DFT results

Compound & Space group & Case & Functional & Remark & Result & experiment \\
\hline
orthorhombic Al4PAs3 & Pmm2, no. 25 & - & r²SCAN+D3(BJ) & - & me* 0.30 m0 & - \\
B2 argentous fluoride & - & +2% biaxial strain in the (001) plane, other dimensions held & DFT (PBEsol) & doubtful & density of electronic states g(E) within roughly 0.2 eV on either side of the Fermi level 0.144 states/eV per atom & - \\
tetragonal MnFePt6 & P4/mmm, no. 123 & - & DFT (PBEsol) & - & calculated density 18.39 g/cm3; average distance from each atom to its closest neighbor 2.724 angstrom; unit-cell edge length a 3.866 angstrom; cell parameter along the c axis 7.739 angstrom; mean distance between the platinum site and the 12 closest atoms 2.735 angstrom & - \\
19H-SiC & P3m1 & +3% biaxial strain in the (0001) plane & r2SCAN meta-GGA & - & E_strain 33.67 meV/atom; mean biaxial stress (tension positive) 16.48 GPa & - \\
ε-Fe2N-type tungsten hemicarbide & - & +3% biaxial strain in the (0001) plane & PET-OMAD-S (machine-learned potential) & - & atomic volume 12.7 Å3/atom & - \\
hexagonal Ni2Au2CdGe & P-6m2, no. 187 & - & DFT (PBE) & - & density of electronic states g(E) within roughly 0.2 eV on either side of the Fermi level 0.622 states/eV per atom & - \\
monoclinic WMoO6 & P2_1/m, no. 11 & -2% uniaxial strain along [001] & rev-vdW-DF2 & - & calculated direct gap Eg,dir 2.020 eV & - \\
rock-salt stannous selenide & - & -1.2% biaxial strain in the (110) plane & DFT (PBE) & - & atomic volume 27.4 Å3/atom & unstrained SnSe (Fm-3m): volume = 27.27 Å³/atom (diffraction) \\
TaSnSe4 & - & two-dimensional structure & DFT (PBE) & - & density of electronic states g(E) within roughly 0.2 eV on either side of the Fermi level 0.268 states/eV per atom & - \\
Mo2BC & I-4m2 & -1% biaxial strain in the (001) plane & DFT (PBEsol) & - & strain perpendicular to the (001) plane 1.337 % & - \\
triclinic Ta2W2Se7Te & P1, no. 1 & +0.8% uniaxial strain along [001] & rev-vdW-DF2 & doubtful: the cells may differ in a second way, such as a distortion that only some of them made, so their differences needn't come from the stated change & density of electronic states g(E) within roughly 0.4 eV on either side of the Fermi level 0.474 states/eV per atom & - \\
tetragonal Co2PtPdSi2 & P-4m2, no. 115 & +3% uniaxial strain along [001] & DFT (PBE) & - & unit-cell edge length a 3.875 angstrom; cell parameter along the c axis 5.623 angstrom; calculated density 9.354 g/cm3; average distance from each atom to its closest neighbor 2.363 angstrom; shortest center-to-vertex distance in the Pd coordination polyhedron 2.504 angstrom; longest Pd bond length in the first coordination shell 2.812 angstrom & - \\
orthorhombic MgCuP & Pnma, no. 62 & - & r2SCAN meta-GGA & - & unit-cell edge length a 6.487 angstrom; b-axis length 3.819 angstrom; cell parameter along the c axis 7.086 angstrom; calculated density 4.497 g/cm3; average distance from each atom to its closest neighbor 2.455 angstrom; shortest center-to-vertex distance in the P coordination polyhedron 2.394 angstrom & a = 6.538, b = 3.839, c = 7.175 Å (powder XRD, on the paper's own axes) \\
M'-yttrium orthotantalate & - & - & DFT (PBEsol) & - & shortest Ta–X distance (X any atom) 1.870 angstrom & - \\
trigonal Pb2MgSe2Te & P-3m1, no. 164 & +1.6% uniaxial strain along [0001] & PET-MAD-S 1.6 (machine-learned potential) & - & atomic volume 28.3 Å3/atom & - \\
monoclinic MgCu2CoO4 & Pm, no. 6 & - & SevenNet-l3i5 (machine-learned potential) & - & atomic volume 12.0 Å3/atom & - \\
Na2AuP & Cmcm & - & DFT (PBE) & - & unit-cell edge length a 8.750 angstrom; b-axis length 6.786 angstrom; cell parameter along the c axis 5.965 angstrom; calculated density 5.137 g/cm3; average distance from each atom to its closest neighbor 2.672 angstrom; shortest center-to-vertex distance in the P coordination polyhedron 2.408 angstrom & - \\
monoclinic ScInSi2O7 & C2, no. 5 & at 3 GPa & HSE06 hybrid DFT & - & calculated electronic band gap 5.59 eV & - \\
HfWS2Se2 & P3m1 & at 1 GPa & PBE+D3(BJ) & - & ΔV/V0 -2.125 % & - \\
rhombohedral elemental cadmium & R-3m, no. 166 & - & optB88-vdW & - & C13 48.96 GPa; C33 85.42 GPa; C44 17.28 GPa; Voigt-Reuss-Hill Poisson ratio ν_VRH 0.413; longitudinal acoustic velocity (polycrystalline average) 2.678 km s⁻¹; isotropic aggregate VS 1.030 km s⁻¹ & Cd (P63/mmc): longitudinal speed of sound = 2800 m/s (typical value), transverse speed of sound = 1.5 km/s (polycrystal, 293 K); Cd (hexagonal, P63/mmc): Poisson's ratio = 0.3 (polycrystal) \\
rhombohedral PbSiAs2 & R3m, no. 160 & - & vdW-DF-C09 & - & density of electronic states g(E) within roughly 0.2 eV on either side of the Fermi level 0.152 states/eV per atom; average vF 3.739 10⁵ m/s & - \\
hexagonal nickel monoselenide & - & - & DFT-LDA & - & density of electronic states g(E) within roughly 0.2 eV on either side of the Fermi level 0.629 states/eV per atom; average vF 4.412 10⁵ m/s & - \\
cubic lanthanum aluminium oxide & Pm-3m, no. 221 & +3% biaxial strain in the (110) plane & DFT (PBEsol) & - & atomic volume 11.2 Å3/atom & unstrained LaAlO3 (Pm-3m): volume = 11.08 Å³/atom (diffraction) \\
cubic caesium lead bromide & - & at 2 GPa & DFT (PBE) & - & atomic volume 39.4 Å3/atom & CsPbBr3 (Pm-3m) at ambient pressure: volume = 40.45 Å³/atom (diffraction) \\
Sc2AlN3 & Immm & +3% biaxial strain in the (001) plane & DFT (PBEsol) & - & lowest optical phonon frequency at Γ (imaginary shown as negative) -148.4 cm^-1 & - \\
rock-salt tungsten monocarbide & - & -0.5% biaxial strain in the (110) plane & DFT (PBE) & - & atomic volume 10.4 Å3/atom & unstrained WC (P-6m2): volume = 10.38 Å³/atom (diffraction) \\
cubic Ba2ZnTeO6 & Fm-3m, no. 225 & +2% biaxial strain in the (001) plane & BLYP & doubtful & direction-averaged hole mass mh (harmonic mean) 1.260 m0 & - \\
PbCdTe2 & R-3m & - & DFT-LDA & - & ΔEf -0.30 eV per atom & - \\
CuAu-ordered GaAlN2 & P-4m2 & +1.5% shear strain between [110] and [001] & GW (G₀W₀@PBE) & - & calculated electronic band gap 4.05 eV & - \\
YSc2N3 & Immm & - & PET-OMAD-S (machine-learned potential) & - & atomic volume 12.2 Å3/atom & - \\
orthorhombic IrPtSi2 & Pmn2_1, no. 31 & -2.25% uniaxial strain along [010], other dimensions held & PET-OMat-S (machine-learned potential) & - & E_strain 10.87 meV/atom; σ (uniaxial, tension positive) -10.58 GPa & - \\
rhombohedral SnSiGe2 & R3m, no. 160 & -3% biaxial strain in the (0001) plane & GFN1-xTB (tight binding) & - & E_strain 18.34 meV/atom; mean biaxial stress (tension positive) -3.689 GPa & - \\